Calculated properties

crystal; symmetry; case; functional; remark; result; lab value
ZrGe; Cmcm, No. 63; biaxially strained by -3% in the (001) plane; r2SCAN; -; atomic volume 18.2 A^3/atom; -
FeCr2S4; C2/m, No. 12; -2.4% biaxial strain parallel to (001), zero out-of-plane strain; HSE06; -; "E_strained − E_unstrained 12.38 meV per atom; mean biaxial stress (tension positive) -6.748 GPa"; -
HfTiTe4; P2/m; at 3 GPa; r2SCAN+D3(BJ); without LO-TO splitting; maximum zone-center phonon frequency (no LO-TO splitting) 263 cm^-1; -
Ca2PtPd; P4/mmm; -; HSE12s; -; "stiffness matrix element C13 49.53 GPa; stiffness matrix element C33 71.80 GPa; stiffness matrix element C44 26.11 GPa; isotropic Poisson ratio (VRH) 0.323; polycrystalline longitudinal sound velocity 3.616 km/s; aggregate shear-wave velocity V_S 1.847 km/s"; -
AgHS; Aem2, No. 39; -; r2SCAN+D3(BJ); -; ΔE_f -0.16 eV per atom; -
Ti4AgInN2; P-6m2, No. 187; -; PBEsol; -; electron-phonon resistivity at 300 K 44.7 micro-ohm cm; -
CsSbCl6; R-3; +1.2% biaxial strain in the (0001) plane; r2SCAN; -; "min. optical phonon freq. at Γ (imag. as negative) 35.96 cm^-1; mean electronic dielectric constant ε_∞ 2.829; static refractive index n(0) averaged over directions 1.682"; -
L21 HfNi2Al; -; -; LAK; -; "D(E) averaged from about 0.2 eV below to about 0.2 eV above E_F 0.686 states/eV per atom; ⟨v_F⟩ 3.828 10⁵ m/s"; -
RuIr2Si2; P-3m1, No. 164; -; vdW-DF-cx; -; computed VBM–CBM gap 0.00 eV; -
YTl2BiSeS3; Pm, No. 6; -; M11; -; computed E_g^dir 6.150 eV; -
NaMoCl6; R-3, No. 148; -; PBEsol+SOC; -; "D(E) averaged from about 0.2 eV below to about 0.2 eV above E_F 0.661 states/eV per atom; maximum site-projected spin moment 0.827 μB; largest absolute orbital contribution to an atom's magnetic moment 0.153 μB"; -
LaNiO3; Imma; +2.25% shear strain between [010] and [001]; HSE06; -; computed VBM–CBM gap 0.00 eV; unstrained LaNiO3 (R-3c): band gap 0 eV (a metal, no gap)